Simulation summary

BLYP predicts that V4Co2Ni2SiGe3 (Fmm2, no. 42) (remark: doubtful: it includes the strain energy of another functional's geometry) has an alloy formation enthalpy from the P-4m2 parent compounds V2CoNiSi2 and V2CoNiGe2 of -2.296 meV atom⁻¹.

GGA-PBEsol predicts that the (010) surface of PdSe2 (Pa-3) (9.4 Å film) has a theoretical VBM–CBM gap of 0.00 eV. Experimentally, bulk PdSe2 (Pbca) has a band gap of 0.4 eV (powder, resistivity).

DFT-LDA gives TiSTe (P3m1, no. 156) a density of electronic states g(E) within roughly 0.2 eV on either side of the Fermi level of 0.448 states/eV per atom and an avg. Fermi velocity vF of 3.191 10⁵ m/s.

GGA-PBEsol gives a neutral F interstitial defect in CdHgSSe (R3m, no. 160) (28-atom cell, from the pure elements) an E_f of -1.56 eV.

GGA-PBE gives substitutional Cl on the O site (site 2 of 2) in BaSr2Ti3O9 (P-3m1, no. 164) (1 in 18) a cell parameter a of 5.729 Å, a cell parameter along the c axis of 6.972 Å, an average distance from the dopant site to its 2 nearest neighbors of 2.442 Å and a relative change in volume per atom of 4.392 %.

r²SCAN predicts that In5P3Sb2 (Imm2, no. 44) has a cell parameter a of 4.356 Å, a b-axis length of 21.88 Å, a cell parameter along the c axis of 6.129 Å, a ρ_calc of 5.177 g/cc, an average nearest-neighbour interatomic distance of 2.608 Å and a shortest interatomic distance of 2.553 Å.

MACE-MPA-0 (machine-learned potential) gives LuAl3 (P63/mmc) an elastic modulus C44 of 52.44 GPa, a polycrystalline Poisson's ratio ν (Hill average) of 0.318, an aggregate compressional wave velocity VP of 4.531 km/s, a shear sound speed (polycrystalline) of 2.341 km/s and a θD from elastic constants of 294.0 K.

GGA-PBEsol predicts that a neutral S-site vacancy (next to 1 Nb and 2 W) in a sheet of NbW2S6 (27-atom cell) has a density of electronic states g(E) within roughly 0.4 eV on either side of the Fermi level of 0.417 states/eV per atom.

PBE+D3(BJ) gives a free-standing 2D crystal of In2SeS (R3m, no. 160) (4 layers) a directionally averaged hole effective mass (harmonic mean) of 2.323 m_e.

GGA-PBEsol gives the (110) surface of Li3PS2Se2 (Fmm2) (14.4 Å film) (remark: doubtful: it includes the strain energy of another functional's geometry) a specific surface energy of 0.33 J/m2.

GGA-PBE gives a (110)-oriented surface of roquesite (CuInS2) (3.9 Å film) a valence band maximum below the vacuum level of 5.18 eV. In experiments on CuInS2 (I-42d), the ionisation energy is 5.05 eV.

GGA-PBE predicts that the (10-10) surface of Ta2N (P-3m1) (5.4 Å film) has an average nearest-neighbour interatomic distance of 2.099 Å, a film thickness measured between the outermost atomic centers of 3.944 Å and a shortest interatomic distance of 2.063 Å.